Al2Ga2InAs5 in Cm | PET-OMat-S (machine-learned potential) | average volume per atom: 25 Å³/atom
Zn3Hg4CdS8 in R3m | GGA-PBEsol | arithmetic mean of the Voigt and Reuss shear moduli: 20.26 GPa | Hill-averaged Young's modulus: 55.05 GPa | elastic constant C11: 92.03 GPa | elastic constant C12: 46.90 GPa | elastic constant C13: 48.04 GPa
Ag3ScAs2O8 in C2/m, at 6 GPa | M06-2X | calculated smallest valence-to-conduction band gap at the same k-point: 6.378 eV
CoZn3N in P4/mmm | TM | magnetic moment per atom: 0.1 μB per atom
Sn2AgMgSr in I-4m2, +1.5% [001] uniaxial strain | GGA-PBEsol | average volume per atom: 26 Å³/atom
Si4GeSn3 in Cm, -3% strain along [100], no Poisson relaxation | GGA-PBEsol (remark: without LO-TO splitting) | highest-frequency Γ mode without LO–TO splitting: 433 cm⁻¹
Pb3Ge3S2Se2Te2 in Cm | HSE06 hybrid DFT | calculated VBM–CBM gap: 1.2 eV
ScBaLiP2 in I-4m2 | MACE-MPA-0 (machine-learned potential) | elastic constant C44: 16.50 GPa | isotropic Poisson ratio (VRH): 0.289 | speed of sound (longitudinal, polycrystalline): 4.801 km s⁻¹ | v_t (polycrystal): 2.616 km s⁻¹ | Debye temperature from elastic constants: 303.5 K
Ag4TiTe4 in I-42m, -3% biaxial strain in the (110) plane | r2SCAN meta-GGA (remark: without LO-TO splitting) | highest-frequency Γ mode without LO–TO splitting: 263 cm⁻¹
WPt2SSe5 in P3m1 | rVV10 | min. optical phonon freq. at Γ (imag. as negative): 21.89 cm⁻¹
Ca4As2HI in R-3m | PBEsol+D3 | elastic constant C13: 29.76 GPa | elastic constant C33: 31.48 GPa | elastic constant C44: 31.56 GPa | isotropic Poisson ratio (VRH): 0.274 | speed of sound (longitudinal, polycrystalline): 4.026 km s⁻¹ | v_t (polycrystal): 2.245 km s⁻¹
ZrLi3NaSe4 in P-43m | r²SCAN0 | calculated smallest valence-to-conduction band gap at the same k-point: 4.976 eV
V3Ti2C4 in C2/m, at 4 GPa | HISS | calculated VBM–CBM gap: 0.0 eV
Al5N4P in I-4m2 | r2SCAN meta-GGA | lattice parameter a: 3.255 Å | unit-cell edge length c: 22.68 Å | crystallographic density D_x: 3.067 g/cc | average nearest-neighbor distance: 1.958 Å
Sr2FeAuO6 in R-3 | AM05 (remark: not the ground state; doubtful: it includes the strain energy of another functional's geometry) | formation energy from the elements: -1.6 eV/atom
Pd5CuTi2 in I4/mmm, under biaxial strain of -1.2% in the (001) plane | r2SCAN meta-GGA | average volume per atom: 14 Å³/atom
AgRu2Mo in P4/mmm | r2SCAN meta-GGA | bulk resistivity × MFP, basal plane: 4.475 10⁻¹⁶ Ω m² | ρλ along the c-axis: 10.66 10⁻¹⁶ Ω m²
IrGaGe in F-43m, on the lattice of CoGaGe | HSE06 hybrid DFT | min. optical phonon freq. at Γ (imag. as negative): 242.2 cm⁻¹
PbHf in Cmcm | HISS | electronic DOS in a window of about ±0.2 eV centered on the Fermi energy: 0.398 states/eV per atom | mean Fermi velocity ⟨v_F⟩: 4.044 10⁵ m/s
IrNbTaTi in F-43m, (001)-plane biaxial strain: -1.5%, cell clamped out of plane | HSE06 hybrid DFT | electronic DOS in a window of about ±0.2 eV centered on the Fermi energy: 0.618 states/eV per atom | mean Fermi velocity ⟨v_F⟩: 4.349 10⁵ m/s | energy relative to the unstrained structure: 12.85 meV atom⁻¹ | average in-plane normal stress (+ tensile, − compressive): -8.825 GPa
Sn7Ge3Si2 in P3m1 | LAK (remark: doubtful: it includes the strain energy of another functional's geometry) | formation energy from the elements: 0.1 eV/atom
BaGeAs2O8 in C2/m | r2SCAN meta-GGA | calculated smallest valence-to-conduction band gap at the same k-point: 3.925 eV
MgCaO2 in Pmmn, (001)-plane biaxial strain: +2.4%, cell clamped out of plane | r2SCAN meta-GGA | energy relative to the unstrained structure: 12.87 meV atom⁻¹ | average in-plane normal stress (+ tensile, − compressive): 7.047 GPa
ZrN in P63/mmc | DFT-LDA | average volume per atom: 11 Å³/atom [experimental value: ZrN (Fm-3m): volume = 11.99 Å³/atom (diffraction)]